First-principles data

1. GeSiO4 (P2_12_12), -1.2% biaxial strain in the (100) plane: GLLB-SC computed band gap 6.07 eV
2. half-Heusler magnesium silver antimonide: DFT (PBEsol) computed band gap 0.00 eV; vs experimental value: MgAgSb (I-4c2): band gap = 0.16 eV (estimate from experiment)
3. yttrium scandium tantalum oxide YScTa2O8 (P2), +1% uniaxial strain along [010]: DFT (PBE) computed band gap 4.18 eV
4. Zr2Co2PSb (R3m), at 3 GPa: RPBE computed band gap 1.08 eV